Simulation summary

SrCaSbI [#123], (1 1 0) surface, d_slab = 16.5 Å; PBE+D3(BJ); E_vac − E_CBM: 3.2 eV
Ga2S2Te [I41md], neutral S vacancy, 30-atom cell; DFT (PBEsol); mean outward displacement of first-shell atoms from the defect site: 0.043 Å; largest displacement magnitude among host-lattice atoms: 1.010 Å
MgZnO2 [#160], (11-20) surface, d_slab = 9.8 Å; PBE+D3; ionization potential (IP): 5.5 eV
AlB2-type YB2; DFT (PBEsol); average volume per atom: 12 Å^3/atom [experimental value: volume 11.98 Å³/atom (diffraction)]
zinc-blende GaP [#216], (1 1 0) surface, d_slab = 9.6 Å; MS2; E_vac − E_CBM: 4.4 eV [experimental value: electron affinity 3.45 eV (single crystal, (110) face, cleaved surface, approximate preliminary value, photoemission)]
SnGeSb2Te5 [#8], (0 1 0) surface, d_slab = 6.1 Å; DFT (PBEsol); ionization potential (IP): 4.4 eV
TlGaSe2 [#140], (1 0 0) surface, d_slab = 3.9 Å; DFT (PBEsol); ionization potential (IP): 5.3 eV
Fe14CoPd [#221]; DFT (PBE); ρ_calc: 8.252 g cm⁻³; mean nearest-neighbor separation: 2.463 Å; a-axis length: 5.755 Å; avg. distance from Co to its 8 NNs: 2.434 Å; avg. distance from Pd to its 8 NNs: 2.549 Å
ThPd [#62], (0 0 1) surface, d_slab = 8.7 Å; r2SCAN meta-GGA; surface energy γ: 1.4 J m⁻²
HfSiO4 [Cmmm], (010) surface, 6.5 Å film; HSE06@PBE; calculated energy band gap: 4.0 eV [experimental value: bulk HfSiO4 (amorphous): band gap 6.0 eV]
rock-salt VC [Fm-3m], (001) surface, 8.3 Å film; DFT (PBEsol); vacuum work function: 4.3 eV [experimental value: VC (Fm-3m): work function 3.85 eV (298 K)]
anatase-type ZrO2 [I41/amd], (110) surface, 7.1 Å film; DFT (PBE); E_vac − E_CBM: 2.5 eV [experimental value: ZrO2 (phase not stated): electron affinity 2.5 eV]